Task: estimate the GGA-PBEsol result for inverse Heusler AlCoMn2 (remark: doubtful).
Answer: atomic volume 11 Å^3/atom

Q: What does r²SCAN give for CuRuMoW (space group Pmm2) (under 2.5 GPa pressure)?
A: The atomic volume is 14 Å^3/atom.

Q: What does HISS give for Cu3Se2 (space group R32)?
A: The atomic volume is 17 Å^3/atom.
Experiment gives Cu3Se2 (P-421m) a volume of 17.54 Å³/atom (diffraction).

Task: estimate the r²SCAN result for zircon-type hafnium silicate (under biaxial strain of -0.5% in the (001) plane).
Answer: atomic volume 11 Å^3/atom
In the lab, unstrained HfSiO4 (I41/amd) shows a volume of 10.73 Å³/atom (diffraction).

Q: What does GGA-PBEsol give for Sn2In (space group I4/mmm)?
A: The atomic volume is 26 Å^3/atom.

Task: estimate the PET-OMat-S (machine-learned potential) result for Mg2GeSe4 (space group Fd-3m) (under biaxial strain of +1.5% in the (001) plane).
Answer: atomic volume 24 Å^3/atom

Q: What does MACE-MPA-0+D3(BJ) (machine-learned potential) give for HfSc2SrO6 (space group P4/mmm)?
A: The atomic volume is 13 Å^3/atom.

Q: What does HSE06 give for AlCr6P (space group Pm-3)?
A: The atomic volume is 11 Å^3/atom.

Task: estimate the GGA-PBEsol result for Ta2Zr2C3 (space group C2/m) (under 1.5 GPa pressure).
Answer: atomic volume 13 Å^3/atom

Q: What does PET-OMat-S (machine-learned potential) give for MnV4 (space group I4/m)?
A: The atomic volume is 13 Å^3/atom.

Task: estimate the GGA-PBEsol result for SnHf3 (space group P63/mmc).
Answer: atomic volume 21 Å^3/atom

Q: What does r2SCAN+SOC give for Ag2BaGe3 (space group P6/mmm)?
A: The atomic volume is 22 Å^3/atom.

Task: estimate the HSEsol result for ZnMgGe (space group P63/mmc).
Answer: atomic volume 18 Å^3/atom

Task: estimate the r2SCAN+D3(BJ) result for ordered Mo0.25W0.75Se1.75Te0.25 (space group P3m1).
Answer: atomic volume 21 Å^3/atom

Task: estimate the HSE06 result for Au3YSi2 (space group P6/mmm).
Answer: atomic volume 19 Å^3/atom

Task: estimate the HISS result for AgCu4Ir (space group P3m1) (+2% [11-20] uniaxial strain).
Answer: atomic volume 13 Å^3/atom

Task: estimate the r2SCAN+D3(BJ) result for SnTiZrS6 (space group R3).
Answer: atomic volume 22 Å^3/atom

Q: What does rVV10 give for C14H12N2S4 (space group P-1) (under 4 GPa pressure)?
A: The atomic volume is 10 Å^3/atom.

Task: estimate the rVV10 result for C10H14O4Pt (space group P-1) (under 3 GPa pressure).
Answer: atomic volume 8 Å^3/atom
When C10H14O4Pt (P-1) at ambient pressure is measured, the volume is 9.54 Å³/atom (200 K, diffraction).

Q: What does HSE06 give for SnInTa4C2 (space group P-6m2)?
A: The atomic volume is 16 Å^3/atom.

Task: estimate the MACE-MPA-0 (machine-learned potential) result for ordered HgSe0.125Te0.875 (space group Pmm2).
Answer: atomic volume 36 Å^3/atom

Q: What does GGA-PBEsol give for Ba2CoNiSb2 (space group P-6m2)?
A: The atomic volume is 27 Å^3/atom.

Q: What does HSE06 give for AlGaBAs2P (space group P1) (ordered P1 structure with 56% unlike-atom pairs)?
A: The atomic volume is 19 Å^3/atom.

Task: estimate the GGA-PBEsol result for Co7Rh5 (space group P3m1).
Answer: atomic volume 12 Å^3/atom